## pair of neutral F and Rb atoms in vacuum, lowest electronic state found, head-on collision, by centre-of-mass energy
scalar-relativistic ωB97M-V results
remark: not checked against measurements
minimum interatomic separation R_min in a collision at 1 eV: 1.551 Å
minimum interatomic separation R_min in a collision at 3 eV: 1.484 Å
minimum interatomic separation R_min in a collision at 10 eV: 1.324 Å
minimum interatomic separation R_min in a collision at 30 eV: 1.104 Å
minimum interatomic separation R_min in a collision at 100 eV: 0.864 Å
minimum interatomic separation R_min in a collision at 300 eV: 0.659 Å

## wurtzite ZnO with Ca on 25% of the cation sites, (0001) film at -1% biaxial strain, one quasi-random Zn36Ca12O48 cell
DFT (LDA) results
remark: not checked against measurements
electromechanical coupling factor kt²: 15.7 %

## amorphous In-Ga-Zn-O (In:Ga:Zn = 2:1:1), O atom (bonded to 4 In at 2.09 to 2.29 Å), defect-free, quenched sample 6
r2SCAN with semicore states results
remark: such values missed their lab check; a learned potential made the glass
¹⁷O quadrupole coupling constant (C_Q): -1.85 MHz

## Ti adatom on free-standing monolayer h-BN
r2SCAN+rVV10 results
remark: such values missed their lab check
transition level ε(1+/2+) measured from the VBM: -1.64 eV
position of the +2/+1 defect transition level relative to E_vac: -7.68 eV
transition level ε(0/1+) measured from the VBM: 1.84 eV
position of the +1/0 defect transition level relative to E_vac: -4.21 eV

## bare W(110), reaction [C2H5O]* + Hf(OtBu)4 → OtBu* + [C2H5O]Hf(OtBu)3 (Hf(OtBu)4 = tetrakis(tert-butoxo)hafnium) at a full inhibitor layer of ethanol (bound by EtOH → C2H5O* + ½ H2; 6.7 per nm²), less one molecule per cell,, 1.48 nm² cell, gas at 10 Pa
transition-state theory on optB88-vdW//r2SCAN+rVV10 results
remark: not checked against measurements; from a constrained structure, not a true saddle; the final products' energy is unknown; the reference layer relaxed to a lower form; with estimated vibrations
log10(r_net / s⁻¹) per site at 150 °C, competing reactions neglected: -49.0
log10(r_net / s⁻¹) per site at 250 °C, competing reactions neglected: -41.0
log10(r_net / s⁻¹) per site at 350 °C, competing reactions neglected: -35.6

## Ti3Rh5 (space group Pbam), r2SCAN structure, axes c < a < b
PBEsol + Boltzmann transport with a constant mean free path results
remark: the same calculation in r2SCAN missed its lab check
Hall carrier density at 295 K from the absolute value of the average Hall coefficient: 1.99 ×10²² cm⁻³
carrier Hall mobility normalised to a mean free path of 1 nm at 295 K: 1.72 cm2/V·s

## wurtzite AlN co-doped with Ga (8.33% of cation sites) and Lu (8.33% of cation sites), stress-free, one quasi-random Al40Ga4Lu4N48 cell
DFT (PBEsol) results
remark: the same calculation in r2SCAN+rVV10 missed its lab check
electromechanical coupling factor kt²: 8.1 %

## pair of neutral Y and Ir atoms in vacuum, lowest electronic state found, positive if the Ir end is positive
scalar-relativistic r2SCAN results
dipole moment at a separation of 1.4 Å: -4.78 D
dipole moment at a separation of 1.5 Å: -4.73 D
dipole moment at a separation of 1.6 Å: -4.70 D
dipole moment at a separation of 1.8 Å: -4.91 D
dipole moment at a separation of 2 Å: -5.42 D

## amorphous Si3N4 with 4.3 NH2 and 4.3 NH per nm², reaction [C2H3O2]* + MoO2Cl2 → Cl* + [C2H3O2]MoO2Cl at a full inhibitor layer of acetic acid (bound by AcOH + NH2* → C2H3O2* + NH3; 4.3 per nm²), 1.16 nm² cell, gas at 10 Pa
transition-state theory on rev-vdW-DF2//r2SCAN+rVV10 results
remark: not checked against measurements; from a constrained structure, not a true saddle; its edge-sharing tetrahedra may be unusually reactive; one patch of a glass that a learned potential made; the slab has a lower form; with estimated vibrations
common logarithm of the forward reaction rate coefficient (per second, from the adsorbed state) at 400 °C: -1.0

## amorphous HfO2 with 6.7 OH per 100 Å² of surface, reaction FC6H4NH2 → FC6H4NH2* (which only swaps a proton with the surface), 1.19 nm² cell
rev-vdW-DF2//r2SCAN+rVV10 results
remark: not checked against measurements; one patch of a glass that a learned potential made; other bonds change too; the step only swaps a proton, and leaves the molecule whole
energy change of reaction from isolated reactants to adsorbed products: -1.17 eV

## electron-impact ion-pair formation from gas-phase GaOBr giving GaBr⁺ and O⁻
ωB97M-V//ωB97X-D3(BJ) results
remark: not checked against measurements; unsure, as CCSD(T) disagrees
reaction threshold energy from thermochemistry at 0 K: 11.07 eV

## O interstitial in a monoclinic HfO2(010) stack sandwiched between TiN(001) electrodes, with 3.7 more O atoms per nm², 1.7 Å from the electrode's outer plane at interface 1, 9.4×10¹³ per cm²
LAK results
remark: one site in one model
number of electrons transferred from the defect to the electrode (Bader): -1.03
Bader charge of the O atom: -1.22 e

## gas-phase dissociative electron attachment e⁻ + IrCp(C4H6) → Ir(C4H6)⁻ + Cp, ligand: butadiene
PBE0-D3(BJ)//ωB97X-D3(BJ) results
remark: not checked against measurements
reaction threshold energy from thermochemistry at 0 K: 4.38 eV

## hydroxylated α-cristobalite SiO2(101) (single silanols, 4.9 OH/nm²), O atom (in C6H20Hf2N3O3; bonded to H and 2 Hf) of the adsorbed product of the step Hf-O-H* + Hf(NMe2)4 → Hf-O-Hf(NMe2)3* + HNMe2 (earlier: HfCl4 binds at O-H and loses Cl as HCl, then H2O replaces the grafted group's Cl with OH, releasing HCl (three times)), coverage 0.61 per nm²
PBEsol ΔSCF on r2SCAN+rVV10 geometries results
remark: its lab check passed, but had no case like this; the product may have lower forms
O 1s core ionization energy (relative to the vacuum level of the surface with no adsorbate, calibrated using one experimental peak): 537.74 eV
O 1s CLS relative to the substrate component: -0.20 eV

## α-aluminium oxide, aluminum-site silicon next to hydrogen in an interstitial position, charge +1, spin 1/2, about C1 symmetry, nucleus: O with 4 Al at 1.86 to 1.99 Å and 1 H at 2.02 Å, 2.02 Å from the atom with the most spin
hybrid DFT (HSE06) results
remark: this charge is never the stable one
p-orbital spin population in the atom's PAW sphere: 0.047 electrons

## Ni/Si-terminated NiSi(010) surface with an adsorbed NH2 layer (lattice constants b < a < c), 1.16 nm² cell
RPBE//rev-vdW-DF2 results
remark: not checked against measurements; the surface itself rearranges; at best metastable in rev-vdW-DF2; the program warned about an electronic state; may be far too high, as forms that rebuild the surface were set aside
mean formation energy per adsorbate at 13.9 per nm², against NH3(g) and H2(g): 0.39 eV

## gas-phase reaction SiCl2(OH)2 → SiCl2(OH) + OH
a collision-limit estimate on PBE0-D3(BJ) results
remark: not checked against measurements
log10 k∞ (s⁻¹), upper bound, 200 °C: -39.3
log10 k∞ (s⁻¹), upper bound, 300 °C: -29.1
log10 k∞ (s⁻¹), upper bound, 400 °C: -22.0

## fifth intermediate in the aqueous cleavage of the Si-O bond of Si(NH2)2(OH)-OSiH3 (a cluster model of silicon oxynitride) by acid hydrolysis with H3O⁺, 3 further explicit waters, etchant at 1 mol/L, associative path; at this point: adduct
ωB97M-V/SMD//B3LYP-D4 results
Si-O WBO (bond to leaving group): 0.38
intrinsic atomic orbital partial charge on the central silicon atom: 1.81 e
charge of the departing O atom in the intrinsic atomic orbital basis: -0.84 e

## oxygen vacancy (V_O) in low-density amorphous InGaZnO4 (ρ = 5.24 g/cm³), 168-atom sample no. 6, Fermi level at the conduction band minimum, against ½O2
HSE06 (relaxed in HSE06) results
remark: a learned potential made the glass; not checked against measurements; corrected for the glass's own relaxation
formation energy of the most stable site plus percolation barrier for migration, charge +2: 4.65 eV

## titanium monosilicide (TiSi) (space group No. 62), suspended 0.42 nm diameter [100]-oriented nanowire, 6 atoms per repeat, as Ti3Si3
RPBE on rescaled r2SCAN geometries results
remark: partly reconstructed from the ideal cut
largest atomic moment, m_max: 0.81 μ_B
lowest signed atom-resolved magnetic moment (positive along the largest moment): -0.06 μ_B
summed site magnetic moments Σm_i per 6-atom cell: 1.69 μ_B

## wurtzite GaN co-doped with Zn (4.17% of cation sites) and Si (4.17% of cation sites), stress-free, one quasi-random Ga44Zn2Si2N48 cell
DFT (PBEsol) results
remark: not checked against measurements
electromechanical coupling factor kt²: 1.4 %

## clean Cu(111) surface after uptake of 4.6 H atoms/nm², 0.66 nm² cell
r2SCAN+rVV10 results
mean Bader charge (added H bonded to 3 Cu, in an hcp hollow): -0.29 e
mean H-Cu bond length (added H bonded to 3 Cu, in an hcp hollow): 1.724 Å

## gas-phase dissociative ionization e⁻ + GeH3(OSiMe3) → GeH2(OSiMe3) + H⁺ + 2 e⁻
ωB97M-V//ωB97X-D3(BJ) results
remark: not checked against measurements
reaction threshold energy from thermochemistry at 0 K: 16.94 eV

## Ga2IrLi (space group No. 225)
DFT (r2SCAN) results
a-axis length: 6.028 Å
observed: a = 6.032 Å (295 K, powder X-ray diffraction)